Computed values

Task: estimate the MEAM (force field) result for CuPt in P4/mmm.
Answer: volume 13.5 Å³ per atom

Task: estimate the DFT (PBEsol) result for Sc2YInO6 in R3.
Answer: volume 12.5 Å³ per atom

Task: estimate the DFT (PBE) result for rock salt yttrium(II) oxide.
Answer: volume 14.0 Å³ per atom

Q: What does DFT (PBE) give for Sn₃SbAs₂ in Immm?
A: The volume is 26.2 Å³ per atom.

Task: estimate the GFN1-xTB (tight binding) result for Si₄Ge₃C in Pm.
Answer: volume 19.7 Å³ per atom

In the lab, AgBr (Fm-3m) shows a volume of 24.04 Å³/atom (diffraction).
Task: estimate the DFT (PBE) result for rock salt silver monobromide in Fm-3m.
Answer: volume 24.9 Å³ per atom

Task: estimate the r2SCAN+D3(BJ) result for MoSSe in Cm.
Answer: volume 19.2 Å³ per atom

Q: What does r2SCAN meta-GGA give for HgPd₂Te₃ in P-3m1?
A: The volume is 25.3 Å³ per atom.

Task: estimate the SevenNet-0+D3(BJ) (machine-learned potential) result for ordered Sb₂Se₁.₅Te₁.₅ in Pm.
Answer: volume 28.7 Å³ per atom

Q: What does rev-vdW-DF2 give for InGaS2 in R3m?
A: The volume is 24.0 Å³ per atom.

In experiments on CdTe (F-43m), the volume is 34.01 Å³/atom (diffraction).
Task: estimate the DFT (PBEsol) result for zinc-blende CdTe in F-43m.
Answer: volume 34.3 Å³ per atom

Experiment gives CrB (Cmcm) a volume of 8.55 Å³/atom (diffraction).
Q: What does MACE-MPA-0 (machine-learned potential) give for CrB (chromium monoboride) in Cmcm?
A: The volume is 8.2 Å³ per atom.